Simulation summary

compound	space group	theory	remark	volume [Å³ per atom]	measured
PdGa	P213	BEEF-vdW	-	15.7	volume 14.68 Å³/atom (295 K, diffraction)
cubic perovskite cesium calcium chloride	-	revPBE+D3	-	32.0	-
szomolnokite (FeSO₄·H₂O)	C2/c	r2SCANh	-	10.1	volume 10.12 Å³/atom (193 K, diffraction)
red lead (Pb₃O₄)	-	rVV10	-	19.4	volume 18.20 Å³/atom (293 K, diffraction)
wurtzite copper(I) hydride	-	RPBE	-	8.4	volume 8.36 Å³/atom (diffraction)
CdCl2-type nickel diiodide	R3̄m	BLYP	it relaxed far from the starting structure	56.9	-
B1 rubidium fluoride	-	B3LYP	-	23.6	volume 22.43 Å³/atom (diffraction)
cubic MnPd	Pm3̄m	B3LYP	-	15.9	volume 15.63 Å³/atom (diffraction)
cubic CeSn₃	Pm3̄m	r2SCAN0	-	26.6	volume 26.14 Å³/atom (diffraction)
orthorhombic CePt	Cmcm	r2SCAN+D3	-	23.6	volume 23.78 Å³/atom (diffraction)
Heusler Ru₂TiSn	-	rVV10	-	15.9	-
hexagonal Mo₅Ge₃	P6₃/mcm	DFT (PBE)	-	15.5	-
CoGa3	P42/mnm	r2SCAN-L	-	15.5	volume 15.60 Å³/atom (diffraction)
orthorhombic Ba₂SmInSe₅	Cmc2₁	optB88-vdW	-	30.5	volume 29.67 Å³/atom (153 K, diffraction)
hexagonal sodium antimonide	-	r2SCAN meta-GGA	-	29.3	volume 29.48 Å³/atom (diffraction)
orthorhombic FeOCl (ferric oxychloride)	Pmmn	HSE06+D3	-	16.3	volume 16.47 Å³/atom (diffraction)
wolframite-type manganese molybdate	-	r2SCAN meta-GGA	-	11.2	MnMoO4 (C2/m): volume 14.23 Å³/atom (diffraction)
orthorhombic Cd₂SiO₄ (cadmium orthosilicate)	Fddd	SCAN	-	12.4	-
Magnéli phase tetratitanium heptoxide	-	rev-vdW-DF2	-	10.6	volume 10.57 Å³/atom (diffraction)
B1 lithium chloride	-	r2SCAN meta-GGA	-	16.8	volume 17.00 Å³/atom (diffraction)
delta-niobium mononitride	-	BEEF-vdW	-	10.9	volume 10.47 Å³/atom (diffraction)
Ge (germanium)	-	r2SCAN, at 300 K with vibrations	-	23.0	volume 22.63 Å³/atom (diffraction)
monoclinic Cs₂SnP₂Se₆	P2₁/c	BEEF-vdW	-	36.6	volume 32.97 Å³/atom (293 K, diffraction)
AlCl3	C2/m	SCAN	-	23.0	volume 22.09 Å³/atom (diffraction)
hcp Sc	P63/mmc	r2SCAN meta-GGA	-	25.0	volume 24.97 Å³/atom (diffraction)
cotunnite-type tin(II) chloride	-	r2SCAN0	-	28.2	volume 26.49 Å³/atom (diffraction)
OsSe2	Pa-3	BLYP	-	19.2	volume 17.52 Å³/atom (diffraction)
cubic LiCu₃TiS₄	P4̄3m	DFT (PBE)	-	18.6	-
antifluorite diberyllium boride	Fm3̄m	PBEsol, at 300 K with vibrations, on the crystal relaxed again in that	-	8.0	volume 8.49 Å³/atom (diffraction)
aragonite (calcium carbonate)	-	BLYP	-	12.1	volume 11.36 Å³/atom (diffraction)
rock-salt thulium arsenide	-	AM05	-	22.6	volume 23.28 Å³/atom (diffraction)
Hg3AsS4Br	P63mc	rev-vdW-DF2	-	25.3	-